First-principles data

## zircon-type NdVO4
r²SCANh results
cell volume per atom: 14.4 Å³ per atom
expt.: volume 14.39 Å³/atom (diffraction)